Computed values

* Sr3Co2O4Cl2 in No. 139: r²SCAN+U volume 16.4 Å³/atom
* Na4CoO4 in No. 63: r²SCAN+U volume 13.7 Å³/atom
* Cs2RbMnO4 in P21/m: r²SCAN+U volume 22.4 Å³/atom
* Pb2MgF6 in No. 164: r²SCAN+rVV10 volume 12.8 Å³/atom
* KCoF4 in No. 25: HSE volume 15.0 Å³/atom
* Rb2La2ZnS5 in No. 156: r²SCAN+rVV10 volume 28.1 Å³/atom
* ScVSi in No. 189: r²SCAN volume 16.7 Å³/atom
* PbReO4Cl in No. 31: GGA-PBE volume 19.9 Å³/atom [experimental value: volume = 17.10 Å³/atom (173 K, diffraction)]
* Cs2HgSnPo4 in No. 125: r²SCAN+rVV10 volume 41.0 Å³/atom
* Pb2ZnF6 in No. 225: r²SCAN volume 13.5 Å³/atom
* Li4Fe6O11 in No. 5: HSE volume 11.8 Å³/atom
* NaRu4P4 in No. 129: r²SCAN+rVV10 volume 16.2 Å³/atom
* MoRe2Se4 in No. 2: r²SCAN+rVV10 volume 21.1 Å³/atom
* Cs2PtS2 in No. 71: r²SCAN+rVV10 volume 28.4 Å³/atom
* ScNi2Al in Fm-3m: r²SCAN volume 13.6 Å³/atom
* PHClF in No. 2: r²SCAN+D4 volume 19.2 Å³/atom
* TiNb6C in No. 139: r²SCAN+rVV10 volume 16.3 Å³/atom
* KCrV3O5 in Pm: r²SCAN+U volume 11.0 Å³/atom
* thallium hydroxide in No. 4: rev-vdW-DF2 volume 17.0 Å³/atom
* Hf3PbC2 in P63/mmc: r²SCAN volume 16.1 Å³/atom
* Bi2AsS2 in C2/m: vdW-DF-cx volume 25.0 Å³/atom
* LuPt2Ga in No. 63: r²SCAN volume 17.4 Å³/atom
* CeMgF6 in Fm-3m: r²SCAN volume 17.8 Å³/atom
* CeAlGe in No. 109: r²SCAN volume 22.6 Å³/atom